Simulation summary

TM gives V5NbC2As2 (space group #38) (remark: doubtful) a near-Fermi-level density of states (DOS, window half-width ≈ 0.2 eV) of 0.696 states/eV per atom.
HSE predicts that Mo5Ta2 (space group #12) has a near-Fermi-level density of states (DOS, window half-width ≈ 0.2 eV) of 0.404 states/eV per atom.
DFT-LDA gives In2AlPdRh2Zr3 (space group #38) a near-Fermi-level density of states (DOS, window half-width ≈ 0.2 eV) of 0.542 states/eV per atom.
HLE17 gives CaNS3 (space group #148) a near-Fermi-level density of states (DOS, window half-width ≈ 0.2 eV) of 0.177 states/eV per atom.
MS0 predicts that AuRbF4 (space group #123) (at a pressure of 2.5 GPa) has a near-Fermi-level density of states (DOS, window half-width ≈ 0.2 eV) of 0.143 states/eV per atom.
MS-PBEl gives MnZrGe (space group #189) (parallel spins) a near-Fermi-level density of states (DOS, window half-width ≈ 0.2 eV) of 0.444 states/eV per atom, a near-E_F spin polarization of 2.29 % and a max. atomic spin moment m_s of 3.348 Bohr magnetons.
AM05 predicts that AgPd (space group #227) has a near-Fermi-level density of states (DOS, window half-width ≈ 0.2 eV) of 0.580 states/eV per atom.
WC gives CuPt2Sc (space group #123) (at the lattice parameters of ScPt2Hg) a near-Fermi-level density of states (DOS, window half-width ≈ 0.2 eV) of 0.199 states/eV per atom and a mean magnitude of the group velocity on the Fermi surface of 5.515 10⁵ m/s.
TM predicts that Ir3SmB (space group #221) ((001) biaxial strain, ε_∥ = +1.5%, ε_⊥ = 0) has a near-Fermi-level density of states (DOS, window half-width ≈ 0.2 eV) of 1.721 states/eV per atom, a near-E_F spin polarization of 68.34 % and a max. atomic spin moment m_s of 5.089 Bohr magnetons.
v2-sregTM predicts that ZnEuSbF (space group #129) (+0.75% [001]/[100] shear strain) has a near-Fermi-level density of states (DOS, window half-width ≈ 0.2 eV) of 2.134 states/eV per atom, a near-E_F spin polarization of 98.85 % and a max. atomic spin moment m_s of 6.554 Bohr magnetons.
GGA-PBEsol predicts that TiW2ZrC4 (space group #12) (+2.4% isotropic strain within the (001) plane) has a near-Fermi-level density of states (DOS, window half-width ≈ 0.2 eV) of 0.333 states/eV per atom, an E_strain of 22.60 meV/atom and an average in-plane stress (tensile positive) of 13.68 GPa.
AM05 predicts that InAgSr6 (space group #139) (uniaxial [110] strain of -0.75%) has a near-Fermi-level density of states (DOS, window half-width ≈ 0.2 eV) of 0.950 states/eV per atom.
HSE03 predicts that Mn2TmGe2 (space group #139) ((110) biaxial strain, ε_∥ = +3%, ε_⊥ = 0) has a near-Fermi-level density of states (DOS, window half-width ≈ 0.2 eV) of 0.298 states/eV per atom, a near-E_F spin polarization of -41.20 % and a max. atomic spin moment m_s of 3.767 Bohr magnetons. Experiment gives unstrained Mn2TmGe2 (I4/mmm) an ordered moment of 6.63 μB (polycrystal, for Tm, 2 K, neutron powder diffraction).
r2SCAN+D3(BJ) gives SeTe (space group C2/m) (+2% biaxial strain in the (001) plane) a near-Fermi-level density of states (DOS, window half-width ≈ 0.2 eV) of 0.303 states/eV per atom, a mean magnitude of the group velocity on the Fermi surface of 7.778 10⁵ m/s, an E_strain of 4.232 meV/atom and an average in-plane stress (tensile positive) of 1.055 GPa.
r²SCAN predicts that AuAsSe (space group #11) (at a pressure of 6 GPa) (remark: doubtful) has a near-Fermi-level density of states (DOS, window half-width ≈ 0.2 eV) of 0.339 states/eV per atom.
r²SCAN predicts that Sn2Pt5Sc (space group #139) has a near-Fermi-level density of states (DOS, window half-width ≈ 0.2 eV) of 0.408 states/eV per atom.
rMS-RPBEl predicts that Al5CuNi2 (space group #44) has a near-Fermi-level density of states (DOS, window half-width ≈ 0.2 eV) of 0.384 states/eV per atom.
BEEF-vdW predicts that Ni4In (space group #71) (at the lattice parameters of PtNi4) has a near-Fermi-level density of states (DOS, window half-width ≈ 0.2 eV) of 1.254 states/eV per atom, a near-E_F spin polarization of -52.34 % and a max. atomic spin moment m_s of 0.377 Bohr magnetons.
rMS-RPBEl predicts that CoIr2Nb (space group #123) has a near-Fermi-level density of states (DOS, window half-width ≈ 0.2 eV) of 0.453 states/eV per atom and a mean magnitude of the group velocity on the Fermi surface of 5.030 10⁵ m/s.
r²SCAN gives Ga2Mo3 (space group #127) (at the lattice parameters of Mo3Al2) a near-Fermi-level density of states (DOS, window half-width ≈ 0.2 eV) of 0.681 states/eV per atom.
HSE gives Ta2Mn4FeIr (space group Pm) (remark: not the ground state) a near-Fermi-level density of states (DOS, window half-width ≈ 0.2 eV) of 0.413 states/eV per atom, a near-E_F spin polarization of -27.63 % and a max. atomic spin moment m_s of 3.620 Bohr magnetons.
mTASK predicts that AuIrBa2 (space group #160) (+2.4% isotropic strain within the (0001) plane) (remark: doubtful: the average over energy may be far from the value at the Fermi level itself, and can even change the other way) has a near-Fermi-level density of states (DOS, window half-width ≈ 0.2 eV) of 0.531 states/eV per atom.
HSE predicts that CrB-type WB (uniaxial [010] strain of -1.6%) has a near-Fermi-level density of states (DOS, window half-width ≈ 0.2 eV) of 0.304 states/eV per atom, a mean magnitude of the group velocity on the Fermi surface of 8.190 10⁵ m/s, an E_strain of 3.451 meV/atom and an axial stress under uniaxial loading (tensile positive) of -6.926 GPa.
GGA-PBEsol predicts that InZr2N (space group #194) has a near-Fermi-level density of states (DOS, window half-width ≈ 0.2 eV) of 0.410 states/eV per atom.
r2SCAN+D3(BJ) gives 3R-NbS2 (space group R3m) (+3% uniaxial strain along [11-20], other dimensions held) (remark: doubtful: the average over energy may be far from the value at the Fermi level itself, and can even change the other way) a near-Fermi-level density of states (DOS, window half-width ≈ 0.2 eV) of 0.958 states/eV per atom.
r2SCAN+rVV10 gives TiCr4C5 (space group #166) a near-Fermi-level density of states (DOS, window half-width ≈ 0.2 eV) of 0.312 states/eV per atom, a near-E_F spin polarization of 54.44 % and a max. atomic spin moment m_s of 2.000 Bohr magnetons.
optB88-vdW predicts that Cu3Pt (space group #25) has a near-Fermi-level density of states (DOS, window half-width ≈ 0.2 eV) of 0.342 states/eV per atom and a mean magnitude of the group velocity on the Fermi surface of 6.395 10⁵ m/s.
r²SCAN predicts that Re4Ta3Si (space group #47) (at the lattice parameters of V3Re4Si) has a near-Fermi-level density of states (DOS, window half-width ≈ 0.2 eV) of 0.430 states/eV per atom.
LAK predicts that Ga4NPAs2 (space group #156) (at a pressure of 2 GPa) has a near-Fermi-level density of states (DOS, window half-width ≈ 0.2 eV) of 0.048 states/eV per atom.
mBEEF predicts that NbAl2 (space group P6422) has a near-Fermi-level density of states (DOS, window half-width ≈ 0.2 eV) of 0.781 states/eV per atom.
GGA-PBEsol predicts that Au3Ba2Se2Te2 (space group #139) has a near-Fermi-level density of states (DOS, window half-width ≈ 0.2 eV) of 0.219 states/eV per atom.
vdW-DF-C09 predicts that CuIr3N (space group #221) has a near-Fermi-level density of states (DOS, window half-width ≈ 0.2 eV) of 0.694 states/eV per atom, an isotropic shear modulus μ (Hill approximation) of 90.91 GPa, a Young's modulus (Voigt–Reuss–Hill average) of 246.3 GPa, an elastic stiffness coefficient c11 of 454.7 GPa, an elastic stiffness coefficient c12 of 196.8 GPa and an elastic stiffness coefficient c44 of 71.71 GPa.